Simulation summary

Crystal	Space group	Case	Method	Remark	Volume [Å³ per atom]	experiment
AlHfGe	Cmcm	(001) in-plane biaxial strain of +1.5%	PET-OMat-S (machine-learned potential)	-	18.3	-
Ag5ScAs	P4/mmm	-	DFT-r2SCAN	-	19.3	-
In4Co	Im-3m	-	DFT-HSE06	-	23.6	-
Rh2YGeP	I4mm	-	DFT-HSE06	-	16.2	-
SrAsH	R3m	-	r²SCAN-L	-	22.2	-
Zn4Fe3Mn2	P-3m1	P = 12 GPa	PET-OMat-S (machine-learned potential)	-	11.4	-
elemental tin (Sn)	C2/m	-	PET-OMat-S (machine-learned potential)	-	39.8	Sn (I41/amd): volume = 27.06 Å³/atom (298 K, diffraction)
LiNa4I5	R-3m	-	DFT-HSE06	-	32.7	-
PbGe2SSe2	Imm2	P = 2 GPa	LAK	-	26.0	-
AgPt2Sc	P4/mmm	-	PET-MAD-S 1.6 (machine-learned potential)	-	16.4	-
NiGe	I4/mmm	-	DFT (LDA)	-	13.2	NiGe (Pnma): volume = 13.40 Å³/atom (diffraction)
Zr3O	P6_322	P = 20 GPa	DFT-PBEsol	-	15.6	Zr3O (R-3c) at ambient pressure: volume = 17.83 Å³/atom (diffraction)
GaAlNAs	Pmm2	Pmm2 configuration, 44% heteroatomic pairs	DFT-PBEsol	-	16.0	-
Ta3ZrMg5	C2	-	EAM (force field)	doubtful: it relaxed to a cell whose proportions differ from the given one's by over 8%	20.9	-
LiYO2	P6_3/mmc	-	DFT-r2SCAN	-	15.0	LiYO2 (P21/c): volume = 12.87 Å³/atom (diffraction)
YBaSe2F	P4/mmm	-	CAM-B3LYP	-	27.4	-
Pt7Cu	Fm-3m	at 5 GPa	GFN1-xTB (tight binding)	-	16.3	Pt7Cu (Fm-3m) at ambient pressure: volume = 14.77 Å³/atom (diffraction)
Zr4HfSe5Te5	P3m1	-	rev-vdW-DF2	-	27.5	-
Au3FeTi4	P4/mmm	(110) in-plane biaxial strain of -1.5%	EAM (force field)	-	16.8	-
TiNbSe2Te2	P3m1	-	r²SCAN+rVV10	-	24.6	-
KAlTe2	P42/m	-1.5% biaxial strain in the (001) plane	DFT-r2SCAN	-	47.3	-
HfZrTiTe6	Cm	+2% uniaxial strain along [010]	rev-vdW-DF2	-	29.1	-
HgCaGe	P4/nmm	-	DFT (LDA)	-	22.6	-
AlP5N5As	P-6m2	-	rev-vdW-DF2	-	13.4	-